Computed values

r2SCAN, for one domain at 0 K run on LaGeTaO6 (P312) finished: abs(d_33) = 0.0 pC/N
r2SCAN+rVV10 run on K2SnGeSb2 (R3m) finished: highest hole effective mass in any crystal direction = 1.17 m_0, vertical energy spacing from the valence band edge to the next band below = 0.32 eV, smallest vertical gap to the next band up among states near the conduction band edge = 1.18 eV, smallest separation ΔE_min to the next band for near-edge hole states = 0.14 eV, heavier-carrier mean m* = 0.36 m_0, electron–hole directional contrast = 34.1
r2SCAN meta-GGA run on CuSe2TeThTl (Cmcm) finished: high-frequency dielectric constant ε_∞ (r2SCAN) = 7.97
DFT (PBE) run on AgHPd3 (Pm-3m) finished: theoretical density = 10.77 g/cm³, E_hull (compound itself excluded from the hull) = -16 meV per atom, E_coh per atom = 3.26 eV/atom, D(E_F) = 0.79 per eV per atom
HSE06+D3 run on NaSeTl (Pnma) finished: average volume per atom = 26.4 A^3/atom
r2SCAN+rVV10 run on Cl3Sn (R-3) finished: net magnetization = 0.00 μB/atom
r2SCAN+rVV10 run on ordered Cs0.5Rb0.5SnBi (P-6m2) finished: net magnetization = 0.00 μB/atom
r2SCAN+rVV10 run on beta-CuI (P63mc) finished: theoretical density = 5.91 g/cm³, E_hull (compound itself excluded from the hull) = 28 meV per atom, E_coh per atom = 2.96 eV/atom; vs experimental value: CuI (F-43m): density 5.6 g/cm³, cohesive energy 2.66 eV per atom (heats of formation)
evGW0 run on Br5Ga2I2K (P1) finished: computed band-gap energy = 5.73 eV
HSE06 hybrid DFT run on Cu3In2P5Sr4 (P-6m2) finished: computed band-gap energy = 0.69 eV
r2SCAN meta-GGA run on Ta2V3Os (R-3m) finished: net magnetization = 0.00 μB/atom
HSE06 hybrid DFT run on KLiO (P63/mmc) finished: computed smallest direct gap = 4.18 eV, theoretical density = 2.50 g/cm³, E_hull (compound itself excluded from the hull) = 87 meV per atom
r2SCAN+rVV10 run on RbSO4F (P-1) finished: net magnetization = 0.00 μB/atom
DFT (PBEsol) run on BaCIr2 (P4/mmm) finished: logarithmically averaged phonon energy ħω_log = 13.7 meV, defect-free London length λ_L = 67 nm, ξ_clean = 455 nm, spread of SC gap Δ(k) over the FS = 91 %, λ⟨ω²⟩ = 371 meV²
an optimally tuned hybrid (PBE-based) run on GeWO4 (C2/c) finished: optimally tuned short-range exact-exchange fraction = 22.4 %, ⟨r²⟩ − ⟨r⟩² of the Wannier function used for tuning = 1.20 Å²
time-dependent LDA run on B2Mo (P63/mmc) finished: main EELS peak energy (TDDFT) = 25.0 eV
r2SCAN+rVV10 run on AgPTe2 (R-3m) finished: theoretical density = 6.88 g/cm³, E_hull (compound itself excluded from the hull) = 148 meV per atom, E_coh per atom = 2.81 eV/atom, D(E_F) = 0.31 per eV per atom
r2SCAN meta-GGA run on TlInPb2 (P4/mmm) finished: ΔH_f = 0.01 eV/atom
DFT (PBEsol) run on Ca3Rh4Ge4 (I-43m) finished: resistivity ρ at 300 K = 67.1 μΩ·cm
r2SCAN meta-GGA run on BNaO2 (Cmc21) finished: ΔH_f = -2.40 eV/atom; vs experimental value: BNaO2 (R-3c): formation enthalpy -977 kJ/mol (298 K)
r2SCAN+rVV10 run on KMgHF2 (P4mm) finished: average volume per atom = 12.5 A^3/atom
HSE06 hybrid DFT run on NaLaPdO3 (C2/m) finished: ΔH_f = -2.03 eV/atom
HSE06 hybrid DFT run on Ba3Nb2O9Sr (P-3m1) finished: computed smallest direct gap = 4.51 eV
DFT (PBEsol) run on ordered Ba0.75Sr0.25Sn0.75Si0.25 (Pmm2) finished: net magnetization = 0.00 μB/atom
r2SCAN, for one domain at 0 K run on Na2S3Si (Cmc21) finished: abs(d_33) = 6.4 pC/N
r2SCAN meta-GGA run on FHLi2 (P3m1) finished: average volume per atom = 9.9 A^3/atom
HSE06 hybrid DFT run on K2MoO4 (C2/m) finished: computed band-gap energy = 5.88 eV
Boltzmann equation in r2SCAN run on Ba2InGaO5 (Imma) finished: wave-like tunneling fraction of the lattice thermal conductivity at room temperature from the Boltzmann transport equation with r2SCAN = 26 %, κ_l,avg (300 K, phonon BTE, r2SCAN) = 1.73 W/m-K
r2SCAN meta-GGA run on Pd2V (Immm) finished: net magnetization = 0.00 μB/atom
the Bethe-Salpeter equation (on r2SCAN's bands) run on F5Hg2OTa (P1) finished: BSE binding energy of the lowest singlet exciton = 0.900 eV, energy of the first bright exciton relative to the lowest singlet exciton = 0.000 meV, energy difference ΔE between the first non-dark singlet state and the lowest singlet state = 0.000 meV, first bright exciton's total oscillator strength = 4.51 per nm³, oscillator strength f of the lowest-energy bright exciton, maximized over light polarization = 13.5 per nm³, singlet–triplet energy gap ΔE_ST = 799.2 meV
DFT (PBE) run on BiIn (P4/nmm), compare: structure finished: DFT-PBE atomic volume = 31.28 A^3/atom, PBE formation energy = -0.004 eV/atom; vs experimental value: volume 29.88 Å³/atom (diffraction)
HSE06 hybrid DFT run on MgO6Sn2Sr (C2/m) finished: average volume per atom = 15.0 A^3/atom